First-principles data

MgHfPtZn in F-43m | r2SCAN meta-GGA | density of states within about 0.4 eV of the Fermi level 0.387 states/eV per atom
AlGa4P3Sb2 in Cm | DFT-LDA | hole mass (harmonic mean over directions) 0.121 m_e
Rh7Ir2 in P-31m, (11-20)-oriented surface, thickness t = 9.3 Å | PET-OMat-S (machine-learned potential) | surface energy 2.4 J/m²
MnSrGe in P4/nmm, (100)-oriented surface, thickness t = 6.0 Å | r2SCAN meta-GGA (remark: doubtful: it includes the strain energy of another functional's geometry) | surface energy 1.0 J/m²
GaAg8 in I4/mmm, (100)-oriented surface, thickness t = 8.5 Å | r²SCAN+SOC | work function 4.2 eV
InBiO4 in Cmmm, (100) surface, 10.2 Å film | HSE06 hybrid DFT (remark: doubtful: it includes the strain energy of another functional's geometry) | surface energy 1.7 J/m²
AuPO4 in C2/c | r2SCAN meta-GGA | bulk modulus 33 GPa
Fe2ScSr3O9 in P-3m1, Ba_Sr center (site 2 of 2), 1 in every 9 substituted | r2SCAN meta-GGA | lattice constant a 5.502 Å | lattice constant c 6.760 Å | mean distance from the doped site to its 12 nearest neighbours 2.803 Å | change in volume per atom 0.854 %
ZnNa2SiSe4 in I-4, (100)-oriented surface, thickness t = 16.6 Å | HSE06 hybrid DFT | ionization energy 6.4 eV
IrCoLaGe2 in I-4m2 | PET-OMat-S (machine-learned potential) (remark: without LO-TO splitting) | highest zone-center phonon 257 cm⁻¹
AlSc2Y3N6 in C2/m | DFT (PBEsol) | volume 12 Å³ per atom
D019 SnTi3 | HSE06 hybrid DFT | density of states within about 0.2 eV of the Fermi level 0.795 states/eV per atom
Sn3Ge4 in P-1, neutral Sn_i center, 28-atom supercell, Ge-rich conditions | r²SCAN+SOC (remark: doubtful: it includes the strain energy of another functional's geometry) | formation energy 2.8 eV
HgS in Cm | Stillinger-Weber (force field) | volume 25 Å³ per atom; vs expt.: HgS (F-43m): volume = 25.05 Å³/atom (diffraction)
Ti2ScLiO6 in R3 | DSH | theoretical widest gap near the Fermi level 6.080 eV | theoretical gap between filled and empty levels 6.080 eV
RbNbCl6 in R-3m, Cs substituting for Rb, 25% Cs | HSE06 hybrid DFT | lattice constant a 10.01 Å | lattice constant c 8.839 Å | mean distance from the doped site to its 12 nearest neighbours 3.784 Å | change in volume per atom 1.021 %